At the PET-MAD-S 1.6 (machine-learned potential) level, orthorhombic CHfSiTi in Pmn21, no. 31 (remark: doubtful: it relaxed to a cell whose proportions differ from the given one's by over 8%) shows a min. optical phonon freq. at Γ (imag. as negative) of 97.02 1/cm. According to DFT-r2SCAN, hexagonal GeRhSc in P-62m, no. 189 (lattice parameters set to ScCuGe values) has a density of electronic states g(E) within roughly 0.2 eV on either side of the Fermi level of 0.362 states/eV per atom. According to DFT-r2SCAN, B2AsSb in P-4m2 (+4.5% shear strain between [100] and [001]) has a min. optical phonon freq. at Γ (imag. as negative) of 160.9 1/cm, a κ_l,avg (300 K) of 271.7 W/(m K), a basal-plane (⊥ c) lattice thermal conductivity at T = 300 K of 308.9 W/(m K), a phonon thermal conductivity along the c-axis at 300 K of 197.3 W/(m K) and a κ_l,avg (300 K, no isotope scattering) of 358.4 W/(m K). At the DFT-PBEsol level, Cr3Si-type AuV3 (lattice parameters set to V3Ga values) shows a total magnetic moment per atom of 0.0 μB/atom. At the DFT-PBEsol level, tetragonal Ir3Zn in I4/mmm, no. 139 shows a bulk modulus K of 309 GPa. At the DFT-PBEsol level, tetragonal F4Fr5H in I4/m, no. 87 shows a bulk modulus K of 21 GPa. According to DFT-PBEsol, hexagonal AsCa2SiZn2 in P-6m2, no. 187 has a second-order elastic constant C33 of 56.58 GPa, a second-order elastic constant C44 of 29.31 GPa, a Drude ħω_p (rms average over x, y and z) of 3.503 eV, an ab-plane unscreened plasma frequency of 3.975 eV, a c-axis Drude plasma frequency of 2.287 eV and a ρ_0λ averaged over transport directions of 18.38 10⁻¹⁶ Ω m². According to OFR2, Ga2AlPAs2 in P3m1 has a volume per atom of 22 Å³ per atom. Measurements on CaBr2 (Pnnm) find a volume of 32.74 Å³/atom (diffraction). According to PBEsol+D3(BJ), cubic calcium bromide (CaBr2) in Fm-3m, no. 225 has a volume per atom of 28 Å³ per atom. At the SCAN level, Sb2Al3P5 in I-4m2 (at 3 GPa) shows a volume per atom of 22 Å³ per atom. Experimentally, unstrained Se (P3221) has a smallest direct gap of 1.95 eV (at an unstated temperature). At the vdW-DF2 level, trigonal Se in P3121 (-0.75% biaxial strain in the (10-10) plane) shows a theoretical direct gap E_g,dir of 0.937 eV. According to MACE-MPA-0 (machine-learned potential), trigonal Al2BaMgZn2 in P-3m1, no. 164 has a min. optical phonon freq. at Γ (imag. as negative) of 66.91 1/cm.